Q: What does DFT (r2SCAN) give for CoAgAl3 in P3m1?
A: The DOS within ~0.4 eV of E$_F$ is 0.293 states/eV per atom.

Q: What does hybrid DFT (HSE06) give for B$_{As}$ (6-fold site) in arsenic(III) selenide in C2/m, monoclinic (1/12 substitution) (remark: doubtful: it includes the strain energy of another functional's geometry)?
A: The substitutional energy is 0.68 eV.

Task: estimate the r2SCAN+D3(BJ)-ATM result for Vac$_{Ba}^{0}$ in Ba$_6$ZrS$_8$ in Fm$\bar{3}$m, cubic (supercell size: 30 atoms).
Answer: calculated widest gap in the density of states around E$_F$ 2.360 eV and calculated gap between the highest occupied and lowest unoccupied levels 0.000 eV

In the lab, bulk ZrN (NaCl type, Fm-3m) shows a band gap of 0 eV (a metal, no gap).
Task: estimate the r2SCAN+SOC result for the (110) surface of rock-salt ZrN in Fm-3m (9.7 Å film).
Answer: calculated VBM–CBM gap 0.00 eV

Task: estimate the hybrid DFT (HSE06) result for Cu$_4$Cd$_2$Si$_2$Te$_3$S$_5$ in Pm, monoclinic.
Answer: V/N 22.5 Å3/atom

Q: What does DFT (r2SCAN) give for In$_4$GaN$_5$ in Imm2, orthorhombic?
A: The V/N is 14.7 Å3/atom.

Q: What does hybrid DFT (HSE06) give for Mo substituting for W (site 2 of 2) in W2Ru3Co3 in P-6m2 (1 in 6)?
A: The DOS within ~0.4 eV of E$_F$ is 0.456 states/eV per atom.

Measurements on bulk CoAl (Pm-3m) find a band gap of 0 eV (metallic, no gap).
Q: What does DFT (PBEsol) give for the (11-20) surface of CoAl in P3m1 (8.0 Å film)?
A: The calculated VBM–CBM gap is 0.00 eV.

Task: estimate the DFT-LDA result for CdZnTe$_2$ in P3m1, trigonal.
Answer: elastic tensor component C$_{44}$ 13.88 GPa, polycrystalline Poisson's ratio ν (Hill average) 0.351, isotropic aggregate V$_P$ 3.512 km/s, shear sound speed (polycrystalline) 1.684 km/s and Debye temperature from elastic constants 180.5 K

Task: estimate the DFT-LDA result for the (100) surface of TiV5 in Cmmm (8.6 Å film).
Answer: DOS within ~0.2 eV of E$_F$ 1.678 states/eV per atom

In the lab, Bi2Te3 (rhombohedral tetradymite, R-3m) shows a band gap of 0.15 eV (spectroscopy).
Task: estimate the HSE06+D3(BJ) result for bismuth(III) telluride in Cm, monoclinic.
Answer: calculated VBM–CBM gap 0.72 eV

Task: estimate the SevenNet-0 (machine-learned potential) result for Mg$_6$Pt$_2$Ag in P$\bar{3}$m1, trigonal.
Answer: elastic tensor component C$_{44}$ 11.60 GPa, polycrystalline Poisson's ratio ν (Hill average) 0.429, isotropic aggregate V$_P$ 3.669 km/s, shear sound speed (polycrystalline) 1.291 km/s and Debye temperature from elastic constants 167.2 K